Calculated properties

According to MS2, TiVO4 (space group Pmc21) (-0.75% biaxial strain in the (001) plane) has a magnetization M of 0.2 μ_B/atom.
According to AM05, W2Fe3Si (space group P63/mmc) (spins parallel) has a magnetization M of 0.7 μ_B/atom.
According to DFT (r2SCAN), Pd6CoAl2 (space group Fmmm) (remark: doubtful: the cells may be in different spin or electronic states, so their differences needn't come from the stated change) has a magnetization M of 0.3 μ_B/atom.
According to MS0, CaYCo (space group Cmcm) (spins ferromagnetic) has a magnetization M of 0.2 μ_B/atom.
At the DFT (r2SCAN) level, NiRhF6 (space group R-3) shows a magnetization M of 0.4 μ_B/atom.
According to SOGGA, BaCrF6 (space group R-3m) (spins alternating (10-11) planes) has a magnetization M of 0.0 μ_B/atom.
At the hybrid DFT (HSE06) level, Na3MoO4 (space group I-42m) (on the lattice of Na3CrO4) shows a magnetization M of 0.1 μ_B/atom.
When MnGe (cubic B20 (FeSi type), P213) is measured, the saturation moment per atom is 1 μB (ceramic, high-field magnetisation). According to hybrid DFT (HSE06), MnGe (space group P6/mmm) (spins ferromagnetic) has a magnetization M of 1.9 μ_B/atom.